Calculated properties

formula	symmetry	case	theory	volume [Å³/atom]	lab value
tetragonal ordered Zr0.5Ti0.5Al3	#129	2 + 2 superlattice	r²SCAN	16.4	-
ZrTiPt2Si4	Amm2	1 + 1 superlattice	GGA-PBEsol	15.7	-
Ni2CuSn	Amm2	-	GGA-PBEsol	12.8	Ni2CuSn (Fm-3m): volume = 13.05 Å³/atom (diffraction)
monoclinic SnZrS2TeSe	#7	2 + 2 superlattice	SevenNet-l3i5 (machine-learned potential)	27.7	-